We ran HSE06 on a sheet of GeS and found that its ionization energy is 4.7 eV. We ran GGA-PBEsol on a monoclinic Ru<sub>5</sub>Rh(100) slab (space group C2/m, no. 12) (6.5 Å thick) and found that its density of states within about 0.2 eV of the Fermi level is 0.982 states/eV per atom. When a trigonal Ca<sub>2</sub>PbF<sub>6</sub>(10-10) slab (space group P-3m1, no. 164) (7.0 Å thick) is calculated with SevenNet-0 (machine-learned potential), the surface energy is 0.5 J/m2. We ran GGA-PBEsol on alpha-gallium orthoarsenate and found that its density is 4.169 g/cm³, its mean distance to the nearest neighbour is 1.729 Å, its lattice constant a is 5.005 Å, its lattice constant c is 11.49 Å and its mean distance from As to its 4 nearest neighbours is 1.708 Å. When it is measured, the density is 4.2 g/cm³ (hexagonal, calculated from X-ray cell) and a = 5 Å (low quartz type). We ran PBE+D3 on monoclinic BiSb<sub>3</sub>STe<sub>5</sub> (space group Cm, no. 8) (remark: doubtful: it includes the strain energy of another functional's geometry) and found that its energy of formation is -0.1 eV/atom. We ran PBE0@PBE on a wurtzite gallium(III) arsenide(11-20) slab (10.2 Å thick) and found that its theoretical smallest direct gap is 2.601 eV. As measured, bulk GaAs (zincblende, F-43m) has a band gap of 1.42 eV (297 K, earlier measurement quoted from literature). We ran GGA-PBE on zinc-blende aluminum nitride and found that its volume is 11 Å³/atom. In the lab, AlN (P63mc) shows a volume of 10.43 Å³/atom (diffraction). When a tetragonal ordered Zr<sub>0.5</sub>Ti<sub>0.5</sub>O<sub>2</sub>(100) slab (space group I-4m2, no. 119) (3.9 Å thick) is calculated with GGA-PBE, the ionization energy is 7.2 eV. When a (0001) film of Ba3GaN3 (about 8 Å thick (on the ordered crystal's own axes), with Sc for the outermost Ga) is calculated with PW91, the electron affinity is 2.0 eV. When the point defect Hf<sub>Sc</sub> in orthorhombic La<sub>3</sub>Sc (space group Imm2, no. 44) (11.1% Hf-doped) is calculated with r²SCAN, the change in volume per atom is -0.731 %. We ran r²SCAN on monoclinic Mn<sub>3</sub>Cu<sub>2</sub>AuSn<sub>2</sub> (space group Pm, no. 6) (remark: doubtful: it includes the strain energy of another functional's geometry) and found that its energy of formation is 0.0 eV/atom. When Hf2ZrS2Se4 (space group Cm) is calculated with r2SCAN+D3(BJ), the lattice constant a is 6.454 Å, the lattice constant b is 11.18 Å and the lattice constant c is 6.148 Å. When a monoclinic silicon(110) slab (space group C2/m, no. 12) (slab thickness 10.2 Å, H-passivated) is calculated with HSE06@PBE, the ionization energy is 5.2 eV. When a beta-TaNO(001) slab (10.2 Å thick) is calculated with PBE0@PBE, the theoretical band gap is 3.8 eV. Experiment gives bulk TaNO (P21/c) a band gap of 2.4 eV (powder, metal-loaded photocatalyst). We ran SevenNet-l3i5 (machine-learned potential) on an orthorhombic ordered Ta<sub>0.25</sub>Nb<sub>0.75</sub>O<sub>2</sub>(010) slab (space group Cmmm, no. 65) (7.0 Å thick) and found that its surface energy is 0.8 J/m2. When rhombohedral Rb<sub>4</sub>PbCl<sub>6</sub> (space group R-3c, no. 167) is calculated with HSE06@PBE, the theoretical band gap is 5.4 eV. We ran GGA-PBEsol on an orthorhombic TiMo<sub>2</sub>(001) slab (space group Fmmm, no. 69) (13.1 Å thick) and found that its mean distance to the nearest neighbour is 2.628 Å, its distance between the film's outermost nuclei is 10.81 Å and its shortest distance between two atoms is 2.617 Å. When NiAs-type SnCu is calculated with LDA, the lattice constant a is 4.076 Å, the lattice constant c is 4.936 Å, the density is 8.521 g/cm³, the mean distance to the nearest neighbour is 2.563 Å and the shortest distance between two atoms is 2.468 Å. As measured, SnCu (P63/mmc) has a = 4.198, c = 5.096 Å (NiAs type, 298 K). When an orthorhombic cadmium antimonide(010) slab (space group Pbca, no. 61) (12.4 Å thick) is calculated with r²SCAN, the mean distance to the nearest neighbour is 2.807 Å, the distance between the film's outermost nuclei is 10.26 Å and the shortest distance between two atoms is 2.774 Å. When monoclinic Mg<sub>2</sub>Cd<sub>3</sub>HgTe<sub>6</sub> (space group C2, no. 5) is calculated with r²SCAN, the hole mass (harmonic mean over directions) is 0.274 m_e and the energy of mixing from MgHg2Te3 and MgCd2Te3 in the I-4m2 structure is 1.280 meV/atom. When a trigonal GaAl<sub>2</sub>PAs<sub>2</sub>(11-20) slab (space group P3m1, no. 156) (4.0 Å thick) is calculated with LDA, the ionization energy is 5.7 eV. When W5Mo3 (space group C2/m) is calculated with r²SCAN, the density of states within about 0.4 eV of the Fermi level is 0.479 states/eV per atom. We ran MACE-MPA-0 (machine-learned potential) on RuIrCo3 (space group I4mm) and found that its shear modulus (Hill average) is 125.6 GPa, its Young's modulus (Hill average) is 321.2 GPa, its elastic constant C11 is 447.5 GPa, its elastic constant C12 is 91.23 GPa, its elastic constant C13 is 197.3 GPa and its elastic constant C33 is 310.6 GPa. When the neutral point defect Va<sub>O</sub> (site 2 of 3) in orthorhombic chromium(VI) oxide (space group Ama2, no. 40) (32-atom supercell) is calculated with r2SCAN+rVV10 (remark: doubtful), the largest spin moment on one atom is 0.794 μB.